{"compound": "MnCoPtNi", "space_group": "Pmmm", "system": "+4.5% biaxial strain in the (001) plane", "method": "PBE", "volume per atom [Å^3/atom]": 13.2}
{"compound": "Sc3YB2N6", "space_group": "Cm, monoclinic", "method": "MACE-MPA-0 (machine-learned potential)", "enthalpy of formation [eV/atom]": -1.33}
{"compound": "wurtzite InAs", "space_group": "P63mc", "system": "-4.5% biaxial strain in the (0001) plane, other dimensions held", "method": "PBE", "average distance from each atom to its closest neighbor [Å]": 2.594, "d_min(In–first shell) [Å]": 2.594, "maximum first-shell bond length around indium [Å]": 2.624}
{"compound": "NiAs-type PtSb", "space_group": "P63/mmc, hexagonal", "method": "PBE", "volume per atom [Å^3/atom]": 21.4, "experiment": "volume 20.10 Å³/atom (diffraction)"}
{"compound": "La2ScAlO6", "space_group": "P4/mmm, tetragonal", "method": "PBE", "a [Å]": 3.974, "c [Å]": 7.807, "D_calc [g/cm3]": 6.004, "average distance from each atom to its closest neighbor [Å]": 2.089, "d_min(Al–first shell) [Å]": 1.827, "maximum first-shell bond length around aluminum [Å]": 1.987}
{"compound": "Sc2AlSb3", "space_group": "P-6m2, hexagonal", "method": "SevenNet-l3i5 (machine-learned potential)", "volume per atom [Å^3/atom]": 25.8}
{"compound": "Mn2Ni", "space_group": "P4/nmm, tetragonal", "method": "LDA", "remark": "doubtful", "volume per atom [Å^3/atom]": 10.0}
{"compound": "In2GaN3", "space_group": "P3m1, trigonal", "method": "PBE+D3", "volume per atom [Å^3/atom]": 14.6}
{"compound": "TiTaC2", "space_group": "Pmmn, orthorhombic", "system": "+1.6% uniaxial strain along [100]", "method": "r2SCAN", "volume per atom [Å^3/atom]": 10.8}
{"compound": "KScHf2O6", "space_group": "P4/mmm, tetragonal", "method": "r2SCAN", "calculated energy band gap [eV]": 2.13}
{"compound": "Cu2O", "space_group": "Pn-3m", "system": "+3% uniaxial strain along [110]", "method": "MACE-MPA-0 (machine-learned potential)", "minimum optical phonon frequency ω_min at the Γ point (imaginary modes negative) [1/cm]": 52.05}
{"compound": "YVS6", "system": "sheet, +4.8% biaxial strain in its plane", "method": "PBEsol", "magnetic moment per atom [μ_B/atom]": 0.07}
{"compound": "LiCu2P2", "space_group": "I4/mmm, tetragonal", "system": "+2.4% uniaxial strain along [001], other dimensions held", "method": "PBE", "average distance from each atom to its closest neighbor [Å]": 2.414, "d_min(Cu–first shell) [Å]": 2.368, "maximum first-shell bond length around copper [Å]": 2.368}
{"compound": "PtOS", "space_group": "P4/nmm, tetragonal", "method": "PET-OMat-S (machine-learned potential)", "remark": "without LO-TO splitting", "highest Γ-point phonon frequency [1/cm]": 389}
{"compound": "CSi5", "space_group": "P3m1, trigonal", "method": "LDA", "density of states within about 0.2 eV of the Fermi energy [states/eV per atom]": 0.113, "Hill shear modulus [GPa]": 64.09, "VRH Young's modulus [GPa]": 160.7, "elastic stiffness c11 [GPa]": 175.2, "elastic stiffness c12 [GPa]": 54.71, "elastic stiffness c13 [GPa]": 66.22}
{"compound": "NaSr2SiI", "space_group": "P4mm", "method": "PBEsol", "elastic stiffness c44 [GPa]": 1.92, "Poisson's ratio (Voigt–Reuss–Hill average)": 0.289}
{"compound": "SrCaZrTiO6", "space_group": "F-43m, cubic", "method": "PW91", "volume per atom [Å^3/atom]": 13.0}
{"compound": "KFe2As2", "space_group": "I4/mmm", "system": "-3% uniaxial strain along [110]", "method": "PBE", "density of states within about 0.2 eV of the Fermi energy [states/eV per atom]": 0.779, "electron spin polarization in an energy window around E_F [%]": -55.09, "maximum local spin moment [Bohr magnetons]": 1.019, "strain energy per atom [meV/atom]": 4.938, "uniaxial normal stress (compression negative) [GPa]": -2.651}
{"compound": "Pb2MnHgO4", "space_group": "P4/mmm, tetragonal", "method": "vdW-DF-C09", "magnetic moment per atom [μ_B/atom]": 0.00}
{"compound": "TiTa3Co8", "space_group": "P-4m2, tetragonal", "method": "PBEsol", "D_calc [g/cm3]": 12.19, "average distance from each atom to its closest neighbor [Å]": 2.464, "a [Å]": 4.678, "c [Å]": 6.616, "average distance from the Ta site to its 16 nearest neighbors [Å]": 2.775}
{"compound": "TaN", "space_group": "P63/mmc", "method": "PET-MAD-S 1.6 (machine-learned potential)", "E − E_WZ [meV/atom]": -151.2}
{"compound": "MnCoFe6", "space_group": "Pmm2, orthorhombic", "method": "MEAM (force field)", "remark": "without LO-TO splitting", "highest Γ-point phonon frequency [1/cm]": 273}
{"compound": "TaNbMoP3", "space_group": "Amm2, orthorhombic", "system": "-2% uniaxial strain along [100]", "method": "r2SCAN", "maximum first-shell bond length around niobium [Å]": 2.522, "mean strain normal to the load axis [%]": 0.746}
{"compound": "HfSSe", "space_group": "P2/m, monoclinic", "system": "-1% uniaxial strain along [001]", "method": "PBE+D3(BJ)", "minimum optical phonon frequency ω_min at the Γ point (imaginary modes negative) [1/cm]": 59.35}
{"compound": "Mn3Ag2Zn5", "space_group": "P4/mmm, tetragonal", "method": "rSCAN", "magnetic moment per atom [μ_B/atom]": 0.96}
{"compound": "HfWO5", "space_group": "Pm, monoclinic", "system": "+1.2% uniaxial strain along [001]", "method": "PBE", "calculated minimum vertical band gap [eV]": 0.976}
{"compound": "TaNbC2", "space_group": "P3m1", "method": "r2SCAN", "D_calc [g/cm3]": 11.07, "average distance from each atom to its closest neighbor [Å]": 2.235, "a [Å]": 3.104, "c [Å]": 16.07, "average distance from the C site to its 6 nearest neighbors [Å]": 2.237}
{"compound": "Zr3HfO8", "space_group": "Pmm2, orthorhombic", "method": "PBEsol", "CBM effective mass [m0]": 0.78}
{"compound": "Pb2RuSnO6", "space_group": "P4/mmm, tetragonal", "method": "PBE", "density of states within about 0.2 eV of the Fermi energy [states/eV per atom]": 0.344}
{"compound": "wurtzite gallium nitride", "space_group": "P63mc, hexagonal", "system": "+3% biaxial strain in the (0001) plane, other dimensions held", "method": "PBEsol", "CBM effective mass [m0]": 0.14, "experiment": "unstrained GaN (P63mc): electron mass 0.22 m_e (300 K, experimental literature value)"}
{"compound": "PbHg4Se5", "space_group": "Imm2, orthorhombic", "method": "LDA", "D_calc [g/cm3]": 7.816, "average distance from each atom to its closest neighbor [Å]": 2.656, "a [Å]": 4.345, "unit-cell parameter b [Å]": 22.45, "c [Å]": 6.119, "average distance from the Hg site to its 4 nearest neighbors [Å]": 2.642}
{"compound": "TaNbCo6", "space_group": "P4/mmm", "system": "-0.8% biaxial strain in the (001) plane", "method": "PBE", "density of states within about 0.2 eV of the Fermi energy [states/eV per atom]": 0.931}